Simulation summary

r²SCANh run on YCrO4 (I41/amd) finished: isotropic modulus of rigidity = 51.8 GPa, Young's modulus of a randomly oriented polycrystal = 138 GPa, Poisson's ratio of a randomly oriented polycrystal = 0.336, C11 = 235 GPa, C12 = 61.6 GPa, C13 = 91.6 GPa
PBE0 run on Ta2AlC MAX phase finished: isotropic modulus of rigidity = 113 GPa, Young's modulus of a randomly oriented polycrystal = 286 GPa, Poisson's ratio of a randomly oriented polycrystal = 0.268, C11 = 319 GPa, C12 = 162 GPa, C13 = 132 GPa; vs measured: shear modulus = 121 GPa (polycrystal, experiment), Young's modulus = 292 GPa (211 MAX phase), Poisson's ratio = 0.2 (211 MAX phase)
r²SCANh run on TlSe-type TlInSe2 finished: isotropic modulus of rigidity = 14.3 GPa, Young's modulus of a randomly oriented polycrystal = 36.8 GPa, Poisson's ratio of a randomly oriented polycrystal = 0.284, C11 = 43.7 GPa, C12 = 16.9 GPa, C13 = 15.0 GPa; vs measured: C11 = 42.11 GPa (single crystal, ultrasonic pulse-echo overlap), C12 = 12.59 GPa (single crystal, ultrasonic pulse-echo overlap), C13 = 8.93 GPa (single crystal, ultrasonic pulse-echo overlap)
r²SCAN+D4 run on Li2O (#225) finished: isotropic modulus of rigidity = 77.4 GPa, Young's modulus of a randomly oriented polycrystal = 180 GPa, Poisson's ratio of a randomly oriented polycrystal = 0.161, C11 = 221 GPa, C12 = 21.9 GPa, C13 = 21.9 GPa; vs measured: Young's modulus = 140 GPa (ceramic), C11 = 216 GPa, C12 = 21.5 GPa (300 K, inelastic neutron scattering)
vdW-DF2 run on InP finished: isotropic modulus of rigidity = 27.3 GPa, Young's modulus of a randomly oriented polycrystal = 68.6 GPa, Poisson's ratio of a randomly oriented polycrystal = 0.257, C11 = 71.2 GPa, C12 = 34.8 GPa, C13 = 34.8 GPa; vs measured: shear modulus = 34 GPa, Young's modulus = 89 GPa, Poisson's ratio = 0.36, C11 = 102.2 GPa (zinc-blende, single crystal, 298 K, average of three measurements, ultrasound velocity), C12 = 57.3 GPa (zinc-blende, single crystal, 298 K, average of three measurements, ultrasound velocity)
PBE0 run on Ti2InC (P63/mmc) finished: isotropic modulus of rigidity = 113 GPa, Young's modulus of a randomly oriented polycrystal = 269 GPa, Poisson's ratio of a randomly oriented polycrystal = 0.192, C11 = 324 GPa, C12 = 78.6 GPa, C13 = 56.5 GPa
r²SCAN+rVV10 run on hexagonal HfB2 finished: isotropic modulus of rigidity = 256 GPa, Young's modulus of a randomly oriented polycrystal = 578 GPa, Poisson's ratio of a randomly oriented polycrystal = 0.130, C11 = 627 GPa, C12 = 64.4 GPa, C13 = 126 GPa; vs measured: shear modulus = 228 GPa, Young's modulus = 500 GPa (298 K), Poisson's ratio = 0.12 (AlB2 type)
r²SCAN+D3 run on rhombohedral LaAlO3 (#167) finished: isotropic modulus of rigidity = 114 GPa, Young's modulus of a randomly oriented polycrystal = 288 GPa, Poisson's ratio of a randomly oriented polycrystal = 0.266, C11 = 362 GPa, C12 = 140 GPa, C13 = 106 GPa; vs measured: C11 = 337 GPa (Brillouin scattering and ultrasound), C12 = 151 GPa (Brillouin scattering and ultrasound), C13 = 93 GPa (Brillouin scattering and ultrasound)
r2SCAN run on MnWO4 (#13) finished: isotropic modulus of rigidity = 57.6 GPa, Young's modulus of a randomly oriented polycrystal = 152 GPa, Poisson's ratio of a randomly oriented polycrystal = 0.318, C11 = 202 GPa, C12 = 93.6 GPa, C13 = 107 GPa
HSE06+D3 run on BN (#216) finished: isotropic modulus of rigidity = 422 GPa, Young's modulus of a randomly oriented polycrystal = 945 GPa, Poisson's ratio of a randomly oriented polycrystal = 0.119, C11 = 855 GPa, C12 = 192 GPa, C13 = 192 GPa; vs measured: shear modulus = 405 GPa (cubic, polycrystal, 298 K, binderless sintered, grain size 2-12 um), Young's modulus = 909 GPa (cubic, polycrystal, 298 K), Poisson's ratio = 0.121 (cubic, 298 K, isotropic aggregate average from single-crystal elastic constants), C11 = 820 GPa (cubic (c-BN)), C12 = 190 GPa (cubic (c-BN))
LDA run on rock-salt VN (#225) finished: isotropic modulus of rigidity = 181 GPa, Young's modulus of a randomly oriented polycrystal = 466 GPa, Poisson's ratio of a randomly oriented polycrystal = 0.289, C11 = 734 GPa, C12 = 186 GPa, C13 = 186 GPa; vs measured: shear modulus = 142 GPa (NaCl type), Young's modulus = 380 GPa (cubic, 298 K); VN (Fm-3m): Poisson's ratio = 0.256 (film, VRH average of measured elastic constants), C11 = 533 GPa (film, line-focus acoustic microscopy); VN (cubic, Fm-3m): C12 = 142 GPa (epitaxial single-crystal film on MgO(001), 2.6 um thick, SAW velocity directional variation)
rVV10 run on NaMnF3 (Pnma) finished: isotropic modulus of rigidity = 25.2 GPa, Young's modulus of a randomly oriented polycrystal = 67.1 GPa, Poisson's ratio of a randomly oriented polycrystal = 0.330, C11 = 118 GPa, C12 = 46.7 GPa, C13 = 55.6 GPa